Simulation summary

## In₂GaN₃ in P3̄m1, +0.75% uniaxial deformation along [0001]
hybrid DFT (HSE06) results
calculated direct band gap: 1.608 eV

## Na₂TaBiO₆ in R3, at a pressure of 8 GPa
HSEsol results
calculated direct band gap: 3.523 eV

## KYS₂ in R3m
DFT (r2SCAN) results
calculated direct band gap: 3.532 eV

## HfTiN₂S in I4mm, (001) plane strained biaxially by -1%
LC-ωPBE+SOC results
calculated direct band gap: 6.542 eV
strain energy E_s: 2.797 meV atom⁻¹
⟨σ_∥⟩ (tension positive): -2.519 GPa

## La₃Au₃SbP₂H₃ in R3
vdW-DF2 results
calculated direct band gap: 0.995 eV

## Al₄N₃P in I4̄2m, in the unit cell of Ga₄N₃P
hybrid DFT (HSE06) results
calculated direct band gap: 2.208 eV

## Pb₆S₃SeTe₂ in C2/m
hybrid DFT (HSE06) results
calculated direct band gap: 0.936 eV

## Zn₆TiO₈ in Fm3̄m, +0.75% uniaxial deformation along [111]
r2SCAN+D3(BJ)-ATM results
calculated direct band gap: 2.127 eV

## Sr₂AuAs in Fm3̄m, in the unit cell of Ca₂AuAs
M06 results
calculated direct band gap: 1.702 eV

## Ba₂TlSbO₆ in I4/m
DFT (r2SCAN) results
calculated direct band gap: 0.840 eV

## CsRbMg2Sb2 in P4mm
hybrid DFT (HSE06) results
calculated direct band gap: 1.562 eV

## MgCdZnS₃ in R3m, +1% uniaxial deformation along [112̄0]
HSE12s results
calculated direct band gap: 2.949 eV

## In₅Ga₂P₅As₂ in R3m, at a pressure of 3 GPa
AM05 results
calculated direct band gap: 0.289 eV

## SrB₂O₄ in Cccm
hybrid DFT (HSE06) results
calculated direct band gap: 6.741 eV
hole effective mass (harmonic mean over directions): 2.174 m0
Voigt–Reuss–Hill shear modulus: 57.14 GPa
VRH-averaged elastic modulus E: 144.2 GPa
ν_H: 0.262
v_L (polycrystal): 6.812 km/s

## LiTiPdIn in F4̄3m
DFT (PBEsol) results
calculated direct band gap: 1.070 eV

## monoclinic HfO2 in P21/c, at 2 GPa
WC results
calculated direct band gap: 4.076 eV
observed: HfO2 (monoclinic, P21/c) at ambient pressure: smallest direct gap 5.61 eV (powder, 300 K, diffuse reflectance)

## B₂AsSb in R3m, (0001) plane strained biaxially by +1.6%
TM results
calculated direct band gap: 1.237 eV

## Sn₂SiS₂Se₄ in P3m1, in the unit cell of Sn₂GeS₂Se₄
HISS results
calculated direct band gap: 1.673 eV

## Cd₂HgMgSe₄ in Pmm2, in the unit cell of Cd₂HgMgS₄
GW (G₀W₀@PBEsol) results
calculated direct band gap: 1.524 eV

## ZnCd3Te4 in Amm2
hybrid DFT (HSE06) results
calculated direct band gap: 1.576 eV

## Ga₄AlN₅ in I4̄m2
DFT (PBEsol) results
calculated direct band gap: 2.079 eV
observed: Al0.2Ga0.8N (alloy, wurtzite, P63mc): band gap 3.88 eV (film, 295 K, optical transmission)

## In₂Ga₂PSb₃ in Cm, at a pressure of 4.5 GPa
hybrid DFT (HSE06) results
calculated direct band gap: 1.085 eV

## Ca₃SiO₅ in P4̄3m
evGW0@r2SCAN results
calculated direct band gap: 5.635 eV

## SiGe in P6̄m2, +3.6% shear deformation between [0001] and [112̄0]
DD-r2SCANH results
calculated direct band gap: 1.211 eV

## La₂O₂Se in I4/mmm, (001) plane strained biaxially by -0.5%
r2SCAN+rVV10 results
calculated direct band gap: 2.983 eV

## Ba₂Nb₂O₇ in C2/m, at a pressure of 4 GPa
DFT (r2SCAN) results
calculated direct band gap: 4.409 eV

## Mg₃SnSe₄ in I4̄2m
hybrid DFT (HSE06) results
calculated direct band gap: 2.380 eV

## β-SeO₂ in Pmc2₁, (001) plane strained biaxially by -1.6%
evGW@r2SCAN results
calculated direct band gap: 6.566 eV

## Al2TeSe4 in I4/m, +2% biaxial strain in the (001) plane
TASK results
calculated direct band gap: 2.467 eV

## CrF₆ in R3̄, at a pressure of 2 GPa
hybrid DFT (HSE06) results
calculated direct band gap: 3.370 eV

## Ca₄N₂Se in Cmcm
GW (G₀W₀@r2SCAN) results
calculated direct band gap: 1.749 eV

## Al2S3 in Imm2
SOGGA results
calculated direct band gap: 1.744 eV
observed: Al2S3 (P61): band gap 4.1 eV